Computed values

Crystal	Space group	Theory	Result	experimental value
Ti₄NbCN₄	R3m	r2SCAN	lattice parameter along the a axis 3.025 Å; c lattice constant 37.32 Å	-
TlPO₃	P2₁/c	HSE06	lattice parameter along the a axis 6.477 Å; length of lattice vector b 4.335 Å; c lattice constant 13.40 Å; mass density 5.426 g cm⁻³; mean nearest-neighbour distance 1.785 Å; cell angle beta (conventional cell) 112.8 degrees	a = 6.304 Å (single crystal, 296 K, single-crystal X-ray diffraction, on the paper's own axes)